Computed values

- Cu3SrSi2 in C2/m: r²SCAN V/N 16.6 Å³/atom
- Ba3TiO5 in I4/mcm: r²SCAN V/N 17.6 Å³/atom
- gallium monophosphide (GaP): r²SCAN V/N 20.3 Å³/atom; vs experimental value: volume = 20.24 Å³/atom (diffraction)
- CuNi2Y2 in Immm: GGA-PBEsol V/N 17.3 Å³/atom
- InPdTh in P-62m: r²SCAN V/N 23.3 Å³/atom
- Al4W in Cm: r²SCAN V/N 15.8 Å³/atom
- Bi8La4Li3 in P-4m2: r2SCAN+rVV10 V/N 29.0 Å³/atom
- HgAg2GeSe2S2 in Pc: r²SCAN V/N 24.8 Å³/atom
- β-mercury(II) sulfide: r²SCAN V/N 26.0 Å³/atom; vs experimental value: volume = 25.05 Å³/atom (diffraction)
- InMnNi2 in Fm-3m: r²SCAN V/N 13.7 Å³/atom; vs experimental value: volume = 14.01 Å³/atom (diffraction)
- TiSn3O8 in Immm: HSE06+D3 V/N 11.4 Å³/atom
- SnZnMg in F-43m: r²SCAN V/N 21.6 Å³/atom
- barium tritelluride (BaTe3) in P-421m: r²SCAN V/N 36.2 Å³/atom
- ZrNb2C2 in R-3m: r²SCAN V/N 13.7 Å³/atom
- Ba2Ga2O5 in Pbca: r²SCAN V/N 15.9 Å³/atom
- aluminium monotelluride (AlTe) in P63/mmc: r2SCAN+rVV10 V/N 31.4 Å³/atom
- Ta2Te in P4/nmm: r2SCAN+D4 V/N 21.8 Å³/atom
- NiCu2SiO5 in C2/m: r2SCANh V/N 11.2 Å³/atom
- InMg3La4 in Fmm2, spin-restricted: r²SCAN V/N 31.1 Å³/atom
- HfZr2N2H in P-3m1: r2SCAN+rVV10 V/N 11.8 Å³/atom
- Os2La3O10 in C2/m: r²SCAN V/N 13.2 Å³/atom; vs experimental value: volume = 13.17 Å³/atom (diffraction)
- Ba2GeAs2 in P21/c: r2SCAN+rVV10 V/N 31.2 Å³/atom
- Ti5VC3 in C2/m: r²SCAN V/N 12.8 Å³/atom
- In2Mg2Te5 in P-3m1: r²SCAN V/N 33.2 Å³/atom
- TiNiSi-type NiMnSi: r²SCAN V/N 12.0 Å³/atom
- Ba5La3Te8 in R-3m: r²SCAN V/N 39.5 Å³/atom
- Bi8Ir7SiO32 in P1: r2SCANh V/N 12.4 Å³/atom
- Al2Zn15Ca2 in R-3m: r²SCAN V/N 16.0 Å³/atom
- In7Cs2Sb in P-4m2: r2SCAN+rVV10 V/N 32.3 Å³/atom
- PdPt2Si in Pnma: r²SCAN V/N 14.7 Å³/atom
- Sm2Se2S in Pnma: r2SCAN+rVV10 V/N 24.8 Å³/atom
- Mg2Sc2C in P-3m1: r²SCAN V/N 20.1 Å³/atom